Calculated properties

Formula; Space group; Case; Method; Remark; Result; experiment
CaAg2GeS4; I222; -; PET-OMat-S (machine-learned potential); without LO-TO splitting; ω_max(Γ) 360 cm^-1; -
Mg2PbGeP4; No. 82; -; r2SCAN; -; wavenumber of the lowest-lying optical phonon at the Brillouin zone centre (negative if imaginary) 82.15 cm^-1; -
BaMgIn3; I-4m2; +1% biaxial strain in the (001) plane; r2SCAN; -; "cell length a 4.887 Å; c lattice constant 12.53 Å; mass per unit volume 5.617 g/cm3; mean NN distance 3.086 Å; shortest Ba–X distance (X in the first shell) 3.741 Å; longest Ba–neighbour distance in the first coordination sphere 3.973 Å"; -
gudmundite (FeSbS); -; -; PBEsol; -; atomic volume 16.0 Å³ per atom; volume 16.59 Å³/atom (diffraction)
ScCdGaAl; No. 47; -; r2SCAN; -; "mass per unit volume 5.742 g/cm3; mean NN distance 2.936 Å; cell length a 4.127 Å; unit-cell parameter b 4.178 Å; c lattice constant 4.261 Å; mean Cd-site bond distance (CN = 12) 2.962 Å"; -
CaPdPtGa2; I-4m2; on the lattice of CaPdCuGa2; HSE06; -; electronic density of states near the Fermi level (within about 0.2 eV) 0.394 states/eV per atom; -
MoNiCu2; No. 99; -; HSE06; doubtful: the average over energy may be far from the value at the Fermi level itself, and can even change the other way; electronic density of states near the Fermi level (within about 0.2 eV) 0.491 states/eV per atom; -
Ga2TaSbO8; No. 65; -; SevenNet-l3i5 (machine-learned potential); -; atomic volume 11.3 Å³ per atom; -
BeZn3S4; I-42m; -; HSE06; -; "calculated Eg (direct) 4.021 eV; directional harmonic mean hole mass ⟨1/mh*⟩⁻¹ 0.435 m₀"; -
Ag2InGaTe4; I-4; at 2 GPa; PBEsol; -; wavenumber of the lowest-lying optical phonon at the Brillouin zone centre (negative if imaginary) 23.73 cm^-1; -
zinc oxide; No. 156; (0001) in-plane biaxial strain of +2.4%, no out-of-plane cell relaxation; HSE06; -; "mean NN distance 2.006 Å; shortest Zn–X distance (X in the first shell) 2.002 Å; longest Zn–neighbour distance in the first coordination sphere 2.014 Å"; -
Lu6N3S2O; No. 12; -; r2SCAN; -; mean Lu-site bond distance (CN = 6) 2.481 Å; -
NbMoRh2Al4; P-4m2; -; PBEsol; -; "electronic density of states near the Fermi level (within about 0.2 eV) 0.742 states/eV per atom; c11 180.6 GPa; c12 184.1 GPa; c13 136.0 GPa; c33 238.8 GPa; c44 62.25 GPa"; -
InGaSTe; No. 6; (001) in-plane biaxial strain of +2%, no out-of-plane cell relaxation; TASK; -; calculated bandgap 1.64 eV; -
HfZnNiAl; No. 216; -; SevenNet-l3i5 (machine-learned potential); without LO-TO splitting; ω_max(Γ) 251 cm^-1; -
2H-gallium phosphide; -; under biaxial strain of +1.2% in the (10-10) plane; PBEsol on HSE06 bands with spin–orbit coupling; -; "isotropically averaged electron mobility μe at room temperature 252.4 cm2/V·s; mean μe in the strained plane at room temperature 345.8 cm2/V·s; electron drift mobility at room temperature, perpendicular to the strain plane 65.80 cm2/V·s; p-type carrier mobility at room temperature (orientational average) 352.9 cm2/V·s; μp (∥ strained plane, avg., 300 K) 184.0 cm2/V·s; hole mobility μh normal to the plane of strain at room temperature 690.8 cm2/V·s"; "unstrained GaP (phase not stated): hole mobility 150 cm²/(V s) (298 K, intrinsic, nominal value); unstrained GaP (zincblende, F-43m): electron mobility 200 cm²/(V s) (300 K)"
GaAlS3; R32; -; r2SCAN; -; E_f -0.92 eV/atom; -
B20 RuGe; No. 198; uniaxial strain ∥ [111]: +2%, transverse dimensions constant; r2SCAN; -; "total energy per atom referenced to zero strain 5.754 meV atom⁻¹; tension-positive uniaxial stress 6.561 GPa"; -
molybdenum ditelluride; No. 187; (0001) in-plane biaxial strain of +3%, no out-of-plane cell relaxation; RS-DDH; -; calculated Eg (direct) 1.170 eV; unstrained MoTe2 (P63/mmc): smallest direct gap 1.03 eV (room-temperature photoluminescence)
Hf2SnPtS8; P3m1; -; HLE17; -; calculated Eg (direct) 1.623 eV; -
Hg3STe2; No. 186; -; PET-OMAD-S (machine-learned potential); -; "shear modulus (VRH average) 11.89 GPa; VRH Young's modulus 32.70 GPa; c11 59.33 GPa; c12 38.30 GPa; c13 31.44 GPa; c33 73.60 GPa"; -
wurtzite cadmium oxide; -; uniaxial strain ∥ [1-100]: +2%, transverse dimensions constant; PBE0; -; calculated bandgap 1.74 eV; unstrained CdO (phase not stated): band gap 0.84 eV (low-temperature data where available)
YCo2P2; I4/mmm; -0.8% biaxial strain in the (100) plane; PBEsol; -; "electronic density of states near the Fermi level (within about 0.2 eV) 0.478 states/eV per atom; spin polarisation near the Fermi level 0.26 %; largest local spin magnetic moment μ_spin 0.584 μB; total energy per atom referenced to zero strain 1.906 meV atom⁻¹; mean in-plane stress (negative in compression) -2.917 GPa"; -
MgNbZn2; No. 225; -; TPSS; -; "electronic density of states near the Fermi level (within about 0.2 eV) 0.963 states/eV per atom; mean Fermi speed 2.872 10⁵ m/s"; -
Cd2HgBe2S5; No. 160; -; MACE-MPA-0 (machine-learned potential); without LO-TO splitting; ω_max(Γ) 585 cm^-1; -
Ru2Rh4In5Ga; I4mm; +3% uniaxial strain along [110]; PET-MAD-S 1.6 (machine-learned potential); -; wavenumber of the lowest-lying optical phonon at the Brillouin zone centre (negative if imaginary) 59.56 cm^-1; -
Rb3K2AgSb2; R-3m; -; r2SCAN+SOC; -; atomic volume 39.3 Å³ per atom; -
InGaAlBSb4; No. 16; -; PET-MAD-S 1.6 (machine-learned potential); -; E_f 0.02 eV/atom; -
ScGa2Al3; No. 115; -; SevenNet-0 (machine-learned potential); doubtful: the cell is unstable against strain in DFT; "c11 89.48 GPa; c12 62.03 GPa; c13 48.00 GPa; c33 106.3 GPa; c44 -17.19 GPa"; -
Ag4Li2InGa; No. 123; -; PBEsol; -; E_f -0.24 eV/atom; -
ordered Ge0.6Si0.4; No. 166; -; HSEsol+SOC; -; calculated bandgap 0.87 eV; Ge0.6Si0.4 (alloy, amorphous): optical gap 1.53 eV (film, hydrogenated (about 10 at.% H), E04 gap (absorption 10^4 cm-1), photothermal deflection spectroscopy)
PSI; No. 156; -; HSE06+D3; -; "mass per unit volume 4.284 g/cm3; mean NN distance 2.537 Å; cell length a 3.641 Å; c lattice constant 6.412 Å; mean P-site bond distance (CN = 3) 2.393 Å"; -